Task: estimate the LDA result for beta-InSe (at 2 GPa).
Answer: atomic volume 26.4 Å3/atom

Q: What does r²SCAN+D3(BJ) give for C5H4F2OS2 (space group C2/c) (ε_biax = +1.5% in the (100) plane)?
A: The atomic volume is 13.1 Å3/atom.

Task: estimate the r2SCAN result for antifluorite Mg2Ge (-1% [001] uniaxial strain).
Answer: atomic volume 21.2 Å3/atom

Q: What does r²SCAN+D3(BJ) give for the tin sulfide SnS2 (space group R-3m) (at 2 GPa)?
A: The atomic volume is 21.7 Å3/atom.

Task: estimate the PBEsol+D3 result for Hg5SnSe5Te (space group Pmm2).
Answer: atomic volume 31.1 Å3/atom

Q: What does PBEsol give for Hf2CSe (space group P63/mmc)?
A: The atomic volume is 15.4 Å3/atom.

Q: What does GFN1-xTB (tight binding) give for WTiS2Se2 (space group P-6m2) (ε_biax = +1.2% in the (0001) plane) (remark: doubtful: it relaxed to a cell whose proportions differ from the given one's by over 8%)?
A: The atomic volume is 18.1 Å3/atom.

Q: What does HSEsol+SOC give for MgHfPtZn intermetallic (space group P4_2/mmc) (ε_biax = +2.4% in the (001) plane)?
A: The atomic volume is 17.2 Å3/atom.

Q: What does PBEsol give for the hafnium zinc gallium nitride Hf4ZnGaN2 (space group P-6m2) (+3% [11-20] uniaxial strain)?
A: The atomic volume is 15.3 Å3/atom.

Q: What does r2SCAN give for PdSe5 (space group C2/m) (remark: doubtful: it relaxed to a cell whose proportions differ from the given one's by over 8%)?
A: The atomic volume is 23.9 Å3/atom.

Q: What does r2SCAN give for InGaAl8As4P6 (space group Pm) (+0.75% biaxial strain in the (001) plane)?
A: The atomic volume is 22.1 Å3/atom.

Task: estimate the SCAN+rVV10 result for CSe2 (space group Cmce) (at 0.5 GPa).
Answer: atomic volume 26.8 Å3/atom

Q: What does PBEsol give for WSe3O12 (space group C2) (+2% [001] uniaxial strain)?
A: The atomic volume is 9.9 Å3/atom.

Task: estimate the r2SCAN result for Co4Cu intermetallic (space group R-3m).
Answer: atomic volume 10.9 Å3/atom

Q: What does SCAN+rVV10 give for the hafnium gallium carbide Hf2GaC (space group R3m) (at 6 GPa)?
A: The atomic volume is 15.3 Å3/atom.

Task: estimate the SevenNet-l3i5 (machine-learned potential) result for BeSiSb2 (space group Aem2).
Answer: atomic volume 24.7 Å3/atom

Task: estimate the optB88-vdW result for MgLaYAl intermetallic (space group P-43m).
Answer: atomic volume 27.0 Å3/atom

Task: estimate the PBEsol result for the zinc vanadium selenide Zn2VSe4 (space group I-4) (ε_biax = +1.2% in the (001) plane).
Answer: atomic volume 23.4 Å3/atom

Q: What does PBEsol give for Pd5CuCd4 intermetallic (space group P4/mmm) (+1.5% [110] uniaxial strain)?
A: The atomic volume is 15.9 Å3/atom.

Task: estimate the rev-vdW-DF2 result for SbTeSe4 (space group P2/m).
Answer: atomic volume 26.9 Å3/atom

Task: estimate the r2SCAN result for Ta4Ir3 intermetallic (space group P6/mmm).
Answer: atomic volume 16.5 Å3/atom

Measurements on unstrained RhSn (P213) find a volume of 16.92 Å³/atom (diffraction).
Q: What does SevenNet-l3i5 (machine-learned potential) give for RhSn intermetallic (space group Pnma) (ε_biax = -2.4% in the (100) plane) (remark: doubtful: it relaxed to a cell whose proportions differ from the given one's by over 8%)?
A: The atomic volume is 18.7 Å3/atom.

Q: What does PBEsol give for the strontium hafnium lead oxide Sr2HfPbO6 (space group R3)?
A: The atomic volume is 14.1 Å3/atom.

Task: estimate the PET-MAD-S 1.6 (machine-learned potential) result for MoNb6Au intermetallic (space group Amm2).
Answer: atomic volume 17.7 Å3/atom

Task: estimate the PET-OMAD-S (machine-learned potential) result for Y5SiS4 (space group I4/m).
Answer: atomic volume 21.1 Å3/atom

Task: estimate the PBEsol result for CoAg7 intermetallic (space group I4/mmm).
Answer: atomic volume 16.0 Å3/atom

Q: What does PBEsol give for the indium gallium yttrium nitride In2GaYN4 (space group Amm2)?
A: The atomic volume is 15.0 Å3/atom.

Q: What does CHGNet 0.3.0 (machine-learned potential) give for HfZrTi6Mn4 intermetallic (space group I4/mmm) (at 15 GPa)?
A: The atomic volume is 14.2 Å3/atom.

Measurements on SnO2 (P42/mnm) find a volume of 11.92 Å³/atom (diffraction).
Task: estimate the r²SCAN+D3(BJ) result for the tin oxide SnO2 (space group R-3m).
Answer: atomic volume 13.0 Å3/atom

Q: What does MACE-MPA-0 (machine-learned potential) give for the zinc tin oxide ZnSnO3 (space group R-3c)?
A: The atomic volume is 11.9 Å3/atom.

Task: estimate the SevenNet-0 (machine-learned potential) result for ZnSnSe (space group R3m) (remark: doubtful: it relaxed to a cell whose proportions differ from the given one's by over 8%).
Answer: atomic volume 29.7 Å3/atom

Experimentally, unstrained Si (Ia-3) has a volume of 18.26 Å³/atom (diffraction).
Q: What does modified Tersoff (force field) give for Si-III (+3.6% [001] uniaxial strain)?
A: The atomic volume is 17.9 Å3/atom.